DFT results

At the PBEsol level, honeycomb sodium iridate (uniaxial strain ε = +2.4% along [010]) shows a lattice parameter along the a axis of 5.417 Å, a b lattice parameter of 9.663 Å, a c-axis length of 5.539 Å, a density ρ of 6.974 g cm⁻³, a mean distance to the closest neighbouring atom of 2.115 Å and a d_min(Ir–first shell) of 2.031 Å. In experiments on Na2IrO3 (C2/m), a = 5.43, b = 9.4, c = 5.61 Å (single crystal, single-crystal XRD, on the paper's own axes).
At the HSE06@PBE level, β-K2CO3 in C2/c shows a calculated band-gap energy of 5.87 eV.
At the MACE-MPA-0 (machine-learned potential) level, Ag₂BiAsSnS₆ in P312, #149 (remark: without LO-TO splitting) shows a highest phonon wavenumber at q = 0 (without LO–TO splitting) of 263 cm^-1.
According to SevenNet-0 (machine-learned potential), AuGaAl in F-43m has an E_form of -0.34 eV atom⁻¹.